Simulation summary

A film, in (001) orientation, of Ge1 O2 (about 9 Å thick, with S for the outermost O) was studied in rev-vdW-DF2, where its vacuum work function equals 4.82 eV.
Within DFT-PBEsol, tantalum replacing molybdenum in 2H-MoSe2 (under +3.6% of biaxial strain in the (0001) plane, 1 in 8) (remark: doubtful) is found to have a total spin moment m_s of the cell of 0.014 μB and a maximum site-projected spin moment of 0.003 μB.
orthorhombic As1 Mg3 P1 in No. 67 was studied in PBE+D3(BJ), where its heat of formation equals -0.46 eV per atom.
cubic Al1 N4 Y3 in No. 215 was studied in PET-MAD-S 1.6 (machine-learned potential), where its heat of formation equals -1.55 eV per atom.
Within DFT-PBE, a (11-20) slab of trigonal N2 Ta1 W1 in No. 156 (7.6 Å film) (remark: doubtful: it includes the strain energy of another functional's geometry) is found to have a surface energy σ of 1.26 J/m².
A (0001) slab of hexagonal Mn3 Sn1 in No. 194 (8.6 Å film) was studied in DFT-PBE, where its surface energy σ equals 1.51 J/m².
A (11-20) slab of trigonal Al1 N2 Y1 in No. 156 (6.9 Å film) was studied in PBE0@PBE, where its theoretical energy gap equals 3.58 eV.
An ultrathin sheet of rhombohedral Bi1 Sb1 Te3 in No. 160 (2 layers) was studied in DFT (LDA), where its cleavage energy E_cl equals 0.31 J/m².
A (110) slab of β′-CuZn (8.4 Å film) was studied in DFT-PBE, where its surface energy σ equals 1.10 J/m².
Within DFT-PBEsol, nitrogen replacing oxygen (site 2 of 3) in monoclinic Ge1 O6 Si2 in No. 5 (4.17% N) (remark: doubtful) is found to have a maximum site-projected spin moment of 0.538 μB.
N substituting for S (site 4 of 4) in NbMo3S8 in Imm2 (6.25% N) was studied in DFT-r2SCAN (remark: doubtful: the average over energy may be far from the value at the Fermi level itself, and can even change the other way), where its electronic density of states near the Fermi level (within about 0.4 eV) equals 0.224 states/eV per atom.
Within PET-OMat-S (machine-learned potential), tetragonal BaWO4 is found to have a c44 of 23.00 GPa, a ν_VRH of 0.316, a polycrystalline longitudinal sound velocity of 3.740 km/s, a v_t (polycrystal) of 1.941 km/s and a Debye temperature Θ_D from the average sound velocity of 248.2 K.
Experiment gives bulk HfSe2 (1T, P-3m1) a smallest direct gap of 2.02 eV (reflectivity). Within DFT-HSE06, an ultrathin sheet of 1T-HfSe2 (3 layers) is found to have a theoretical E_g (direct) of 2.176 eV.
monoclinic ordered BiBr0.5I2.5 in No. 8 was studied in PBE+D3(BJ) (remark: without LO-TO splitting), where its top zone-centre optical mode equals 143 cm^-1.
An ultrathin sheet of monoclinic ordered Bi2S1.5Te1.5 in No. 12 (1 layer) was studied in DFT (LDA), where its cleavage energy E_cl equals 0.23 J/m².
Neutral tin on the silicon site in orthorhombic ordered Sn0.5Si0.5O2 in No. 65 (under +0.8% of biaxial strain in the (001) plane ({001} on the underlying tetragonal axes), 24-atom cell, from the pure elements) was studied in rSCAN (remark: doubtful: it includes the strain energy of another functional's geometry), where its defect formation energy equals 2.72 eV.
Within DFT-PBE, a (110) slab of tetragonal B5 La1 P1 in No. 99 (8.9 Å film) is found to have an electronic density of states near the Fermi level (within about 0.2 eV) of 0.300 states/eV per atom.
Within DFT (LDA), antimony replacing sulfur (site 5 of 7) in trigonal Nb1 S7 Se1 W3 in No. 156 (14.3% Sb) is found to have an electronic density of states near the Fermi level (within about 0.4 eV) of 0.333 states/eV per atom.
Gold replacing ruthenium in tetragonal Fe2 Pt1 Ru1 in No. 123 (1 in 8) was studied in DFT-PBEsol, where its unit-cell edge length a equals 3.829 Å, its length of lattice vector c equals 3.517 Å, its mean distance between the dopant and its 12 nearest neighbours equals 2.687 Å and its change in cell volume per atom equals 1.164 %.
Within DFT-PBE, the (010) surface of WMoGe2Si2 in Cmmm (16.2 Å film) is found to have an average nearest-neighbor distance ⟨d_NN⟩ of 2.604 Å, a film thickness measured between the outermost atomic centers of 15.36 Å and a shortest interatomic distance of 2.422 Å.
Within PET-MAD-S 1.6 (machine-learned potential), orthorhombic Na9 P2 Sb1 in No. 71 is found to have a bulk modulus of 25 GPa.
As measured, Fe1 Se1 (P4/nmm) has a formation enthalpy of -75.3 kJ/mol (298 K). tetragonal Fe1 Se1 in No. 129 was studied in DFT (LDA) (remark: doubtful: it includes the strain energy of another functional's geometry), where its heat of formation equals -0.34 eV per atom.
SnPBr in Cm was studied in DFT-PBEsol (remark: doubtful), where its harmonic average of the effective mass of holes over crystal directions equals 0.311 mₑ.
P substituting for S in Pt3SSe5 in P3m1 (1 in 4) was studied in PBE+D3(BJ), where its electronic density of states near the Fermi level (within about 0.4 eV) equals 0.233 states/eV per atom.
A neutral missing antimony atom in trigonal As2 Ga1 In2 Sb1 in No. 164 (under -0.8% of biaxial strain in the (0001) plane (on the ordered crystal's own axes), 24-atom cell, from the pure elements) was studied in DFT-r2SCAN (remark: doubtful: it includes the strain energy of another functional's geometry), where its defect formation energy equals 0.07 eV.
In the lab, ZnTe (F-43m) shows a surface energy of 0.56 J/m² ((110) face, fracture energy, fracture experiments). Within DFT-PBE, a (10-10) slab of wurtzite ZnTe (11.1 Å film) (remark: doubtful: it includes the strain energy of another functional's geometry) is found to have a surface energy σ of 0.20 J/m².
Nitrogen replacing oxygen (site 3 of 6) in orthorhombic O5 Ta1 V1 in No. 25 (10% N) was studied in DFT-PBE, where its total spin moment m_s of the cell equals 0.905 μB and its maximum site-projected spin moment equals 0.439 μB.
tetragonal ordered Zn0.25Cd0.75Se in No. 121 was studied in r2SCAN+D4, where its average volume per atom equals 24.3 Å³ per atom.
As substituting for C (next to 3 Mo and 1 Si) in MoSiC2 in P63mc (1 in 16) was studied in DFT-PBE, where its substitutional energy equals -0.32 eV.
Within HSE06@PBE, neutral aluminum on the gallium site (site 2 of 2) in orthorhombic ordered Ga0.75Al0.25P in No. 25 (32-atom cell) is found to have a theoretical maximum bandgap in the neighbourhood of the Fermi energy of 2.277 eV and a theoretical energy gap between occupied and unoccupied states of 2.277 eV.
monoclinic Ag1 Au2 Pt3 in No. 5 was studied in DFT-PBEsol, where its heat of formation equals 0.03 eV per atom.
Within DFT-r2SCAN, cubic Ba2 O6 Ti1 Zr1 in No. 225 (remark: doubtful: the cell and its end members may not have kept one structure) is found to have an alloy formation enthalpy from the Pm-3m parent compounds BaZrO3 and BaTiO3 of -3.533 meV/atom.